Simulation summary

MgGaN(100) surface in P4/nmm, thickness t = 6.3 Å by PBEsol -> mean NN distance 1.914 angstrom, film thickness t from the outermost nuclear positions 5.276 angstrom, closest atom–atom distance 1.806 angstrom
PbTiCl6 in R3 by LDA -> cell volume per atom 24.8 Å³/atom
RuRhAl2(110) surface in P4/mmm, thickness t = 6.4 Å by PBE -> WF 4.72 eV
SnBiSbTe4 in R3m by rev-vdW-DF2 (remark: doubtful: the gap is so narrow that the bands may be inverted) -> hole effective mass mh* harmonically averaged over directions 0.071 mₑ
Ge5Sn3 in Pm, Ga substituting for Sn (site 3 of 3), 8.33% Ga by PBEsol -> average DOS within approximately ±0.4 eV of the Fermi level 0.116 states/eV per atom
2H-silicon carbide(11-20) surface in P63mc, H-passivated thin film, t = 4.6 Å by HSE06@PBE -> ionization potential 6.17 eV
Al3SbAs2 in P3m1, (11-20) surface, 6.3 Å film by HSE06@PBE -> calculated direct gap Eg,dir 0.778 eV
aluminum nitride in R-3m, neutral Al vacancy, biaxially strained by +0.8% in the (111) plane, supercell of 32 atoms, nitrogen-rich by PBEsol -> ΔEf 5.10 eV
rock-salt CsCl in Fm-3m, (001) surface, 13.8 Å film by PBEsol -> E_surf 0.10 J m⁻²
Na7Al3O8 in P-1, neutral Na vacancy (site 4 of 7), pure-element reservoirs, 36-atom supercell by r²SCAN -> ΔEf 3.98 eV
tin monoxide in Pmn21 by PBE+D3(BJ) -> cell volume per atom 18.5 Å³/atom; vs observed: SnO (P4/nmm): volume 18.13 Å³/atom (296 K, diffraction)
Ge4SSeTe2 in Pm, 2D slab, thickness 1 layer by LDA (remark: doubtful: it includes the strain energy of another functional's geometry) -> formation energy per atom -0.08 eV atom⁻¹
Ga2SeS in P-3m1, sheet, 1 layer by PBE+D3(BJ) -> calculated band gap Eg 2.26 eV
BiSbSeTe2, 2D slab by HSE06 -> electron affinity (EA) 4.42 eV
ordered GaSe0.625S0.375, 2D slab by HSE06@PBE (remark: doubtful) -> ionization potential 6.45 eV
zirconium pentatelluride in Cmcm by r2SCAN+D3(BJ) -> lattice parameter along the a axis 4.016 angstrom, lattice parameter b 14.74 angstrom, lattice parameter c 13.67 angstrom; vs observed: a = 3.987, b = 14.53, c = 13.724 Å (on the paper's own axes)
ordered InP0.75As0.25 in I212121 by PET-MAD-S 1.6+D3(BJ) (machine-learned potential) -> cell volume per atom 26.0 Å³/atom
GeBi2Te4 in R3m, neutral Te vacancy (next to 3 Bi and 3 Ge), 28-atom cell, from the pure elements by rVV10 -> ΔEf 1.73 eV
Si7C in Cm by LDA -> average DOS within approximately ±0.4 eV of the Fermi level 0.095 states/eV per atom
GaAlPSb in P2221 by HSE03 -> calculated band gap Eg 0.90 eV
ferroelectric LiNbO3 in R3c, N substituting for O, 1 in 24 by PBEsol -> net spin magnetization integrated over the cell 1 Bohr magnetons, highest spin magnetic moment among all atomic sites 0.563 Bohr magnetons
AuCuSn2(010) surface in Pnnm, thickness t = 7.2 Å by WC (remark: doubtful: it includes the strain energy of another functional's geometry) -> E_surf 0.98 J m⁻²
Ta2WMoP4 in Amm2, neutral Ta vacancy (site 1 of 2), 24-atom supercell by PW91 -> average DOS within approximately ±0.4 eV of the Fermi level 0.373 states/eV per atom
Li5Mg(11-20) surface in P-6m2, thickness t = 4.6 Å by PBEsol -> mean NN distance 2.964 angstrom, film thickness t from the outermost nuclear positions 3.242 angstrom, closest atom–atom distance 2.954 angstrom
Pb4SnSe3Te2 in R3m by MACE-MPA-0 (machine-learned potential) -> frequency of the lowest Γ-point optical mode (negative values denote imaginary frequencies) 12.67 1/cm
C15 SrIr2, substitutional Ni impurity at the Ir site, site fraction 1/16 by PBE -> lattice parameter along the a axis 7.736 angstrom, mean dopant-site bond length (CN = 6) 2.733 angstrom, per-atom volume change ΔV/V0 -0.580 %
SnSi5Ge6 in Cm by PBE0@PBE -> calculated width of the largest electronic gap close to EF 1.466 eV, calculated E_LUMO − E_HOMO 1.466 eV
NbSnPtSe6, 2D slab by LDA (remark: doubtful) -> WF 4.89 eV
Ga2AlPAs2 in Imm2, neutral Al antisite on the Ga site, pure-element reservoirs, 30-atom supercell by PBEsol -> ΔEf -0.26 eV
HfNbC2 in R-3m, (10-10) surface, 4.6 Å film by PBE -> calculated band gap Eg 0.00 eV
orthorhombic PtSi in Pnma, (010) surface, 5.4 Å film by PBEsol -> mean NN distance 2.375 angstrom, film thickness t from the outermost nuclear positions 3.490 angstrom, closest atom–atom distance 2.359 angstrom
TiW(100) surface in Cmmm, thickness t = 4.7 Å by PBEsol -> E_surf 2.88 J m⁻²